Simulation summary

| crystal | symmetry | experiment | functional | bulk modulus B [GPa] |
|---|---|---|---|---|
| Hf1 N2 Ra1 | I4̄2d | - | r²SCAN | 88 |
| Cu3 O4 Rb2 | C2/m | - | r2SCAN+U | 51 |
| Bi3 S2 Te1 | P3̄m1 | - | r2SCAN+rVV10 | 33 |
| YSc3Hf5Ge8Se24 | Cm | - | r2SCAN+D4 | 31 |
| Sb3 Sc6 Te6 Tl2 | P3̄1m | - | GGA-PBEsol | 38 |
| O5 V2 | P4/nmm | O5 V2 (Pmmn): bulk modulus 50 GPa | r2SCAN+U+rVV10 | 68 |
| Li2CaNi3O8 | P4332 | - | r²SCAN | 116 |
| Be4 Cd1 Te5 | P4̄m2 | - | r2SCAN+rVV10 | 56 |
| LiPaO3 | I41/amd | - | r2SCAN+rVV10 | 159 |
| As7 Cl3 | P3̄ | - | r2SCAN+rVV10 | 20 |
| S8 Sc3 Y4 | I4/mmm | - | GGA-PBEsol | 90 |
| ScTiAl4 | F-43m | - | r²SCAN | 104 |
| CaInN | P4/nmm | - | r2SCAN+rVV10 | 80 |
| Ir1 Li1 O3 | C2/m | - | r²SCAN | 94 |
| B2 O6 Ru1 V1 | R3̄ | - | r²SCAN | 214 |
| As2 Be1 Ge1 | P4₁2₁2 | - | r²SCAN | 69 |
| Cr₉Si₂O₁₅(CH₃)₂(BO₃) | P1̄ | - | r2SCAN+U+rVV10 | 51 |
| GeOsSe | Pmn21 | - | r²SCAN | 153 |
| Ac2 O9 Ti3 | P3̄m1 | - | r²SCAN | 197 |
| α-cristobalite SiO₂ | P4₁2₁2 | bulk modulus 16.4 GPa (single crystal, Brillouin scattering) | r²SCAN | 15 |
| Ni3Ge3V2O12 | C2/m | - | r2SCAN+U | 191 |
| F8 O1 V2 | C2/c | - | r2SCAN+U+rVV10 | 26 |
| TiMnIrAl | I-4m2 | - | r²SCAN | 164 |
| As7 Be8 Eu1 Ge1 Na7 O32 | C2 | - | r²SCAN | 67 |
| K4Sr4BiV3O16 | P1 | - | r2SCAN+U | 57 |
| Ca1 O3 Sr1 | P4/nmm | - | r²SCAN | 92 |
| Cu2 Ni1 O8 Ti3 | P4₃32 | - | r2SCAN+U | 171 |
| Cs1 O6 Ti3 | Immm | - | r2SCAN+rVV10 | 81 |
| ordered MgTe₀.₂₅Se₀.₇₅ | P6̄m2 | - | r²SCAN | 61 |
| Ta2Nb3C4 | C2/m | - | r²SCAN | 262 |
| Ba2 N2 O5 Sr1 Ta2 | I4/mmm | - | r²SCAN | 133 |
| RbKF2 | P63/mmc | - | r2SCAN+rVV10 | 35 |